First-principles data

CaFe(CO3)2 (R-3)
functional: r2SCAN
net magnetization: 0.00 μ_B/atom

lead aluminate (Amm2, #38)
functional: PBE
volume: 14.0 Å^3/atom
experiment: PbAl2O4 (P1): volume = 14.14 Å³/atom (diffraction)

Li$_{2}$MnF$_{4}$ (lithium manganese fluoride) (C2/m, #12)
functional: a learned potential, which relaxed it where DFT didn't
relaxed volume (MLIP only): 10.62 Å^3/atom
MLIP formation energy of the MLIP-relaxed structure: -3.091 eV per atom
distance to the convex hull for the structure optimised solely with a machine-learnt potential: 30 meV atom⁻¹

VMoReB$_{6}$ (vanadium molybdenum rhenium boride) (P3m1, #156)
functional: r2SCAN
ΔH$_{f}$: -0.52 eV per atom

Bi$_{2}$AuS$_{3}$Cl (Cm, #8)
functional: vdW-DF3-opt2
ρ: 6.02 g/cm³
formation energy with respect to competing phases: 105 meV atom⁻¹

KLaTc$_{2}$O$_{6}$ (potassium lanthanum technetium oxide) (P4/mmm, #123)
functional: r2SCAN+rVV10
ΔH$_{f}$: -2.38 eV per atom

Li$_{2}$Hg$_{3}$S$_{4}$ (lithium mercury sulfide) (C2/m, #12)
functional: r2SCAN+rVV10
ΔH$_{f}$: -0.60 eV per atom

Li$_{4}$AlCr$_{3}$O$_{8}$ (lithium aluminum chromium oxide) (P2/m, #10)
functional: r2SCAN+U
net magnetization: 0.00 μ_B/atom